DFT results

DFT (PBEsol) gives ordered Zr0.5Ti0.5Si2 (Amm2, No. 38) an average volume per atom of 15.2 Å^3/atom.

SevenNet-l3i5+D3(BJ) (machine-learned potential) gives Ba2O6SnTi (Fm-3m, No. 225) an average volume per atom of 13.6 Å^3/atom.

MACE-MPA-0 (machine-learned potential) gives cubic perovskite CrF3Tl (remark: doubtful: it relaxed to a cell whose proportions differ from the given one's by over 8%) an average volume per atom of 15.9 Å^3/atom.

rigid-ion Morse (force field) predicts that Mg3NiO8Si2 (Pmc21, No. 26) has an average volume per atom of 10.5 Å^3/atom.

GFN1-xTB (tight binding) predicts that MoW3S8 (Imm2) (+1.6% biaxial strain in the (001) plane) has an average volume per atom of 17.6 Å^3/atom.

PET-MAD-S 1.6 (machine-learned potential) gives galena (PbS) an average volume per atom of 26.8 Å^3/atom. Experiment gives it a volume of 26.06 Å³/atom (250 K, diffraction).

DFT (PBEsol) gives La5N4Sb (C2/m, No. 12) (ε_biax = -1% in the (010) plane) an average volume per atom of 21.7 Å^3/atom.

DFT (PBEsol) predicts that ordered PbHf0.5Zr0.5O3 (P4/mmm, No. 123) has an average volume per atom of 14.1 Å^3/atom.

MACE-MPA-0 (machine-learned potential) gives N6Ta5Zr (C2/m, No. 12) an average volume per atom of 11.3 Å^3/atom.

vdW-DF-cx predicts that MoS3SeSn (P3m1, No. 156) (under 6 GPa) has an average volume per atom of 18.4 Å^3/atom.

DFT (PBEsol) predicts that Se (P3121) has an average volume per atom of 24.0 Å^3/atom. In experiments on it, the volume is 27.10 Å³/atom (diffraction).

PET-OMAD-S+D3(BJ) (machine-learned potential) predicts that In5Sb4Bi (R3m) (+1.5% uniaxial strain along [0001]) has an average volume per atom of 34.2 Å^3/atom.

PBE+D3(BJ) predicts that MoS2Se2Ta (P3m1, No. 156) (ε_biax = -0.75% in the (0001) plane) has an average volume per atom of 19.0 Å^3/atom.

PBE+D3(BJ) gives SSeSn (P3m1, No. 156) an average volume per atom of 22.9 Å^3/atom.

DFT (PBEsol) predicts that wurtzite Si0.5Ge0.5 (-1.2% uniaxial strain parallel to [11-20]) has an average volume per atom of 21.3 Å^3/atom.

r2SCAN meta-GGA predicts that O6PbSrTi2 (P4/mmm, No. 123) (under 9 GPa) has an average volume per atom of 11.6 Å^3/atom.

DFT-LDA gives GeCO4 (F-43m) an average volume per atom of 14.5 Å^3/atom.

EAM (force field) gives Co4MoNi2Ta (Amm2, No. 38) an average volume per atom of 12.1 Å^3/atom.

DFT (PBEsol) predicts that Ce3In (Pm-3m, No. 221) has an average volume per atom of 25.9 Å^3/atom.

DFT (PBE) gives BePdF6 (R-3) an average volume per atom of 10.6 Å^3/atom.

DFT (PBE) predicts that Ru2Nb3N5 (R-3m) (at 6 GPa) has an average volume per atom of 10.2 Å^3/atom.

DFT (PBEsol) gives Ga5AlN2P4 (Cm) an average volume per atom of 16.9 Å^3/atom.

DFT (PBEsol) gives LaLiMo2O8 (I-4, No. 82) an average volume per atom of 13.1 Å^3/atom.

EAM (force field) predicts that CaF2-type Al2Pt has an average volume per atom of 16.9 Å^3/atom. Experiment gives Al2Pt (Fm-3m) a volume of 17.20 Å³/atom (diffraction).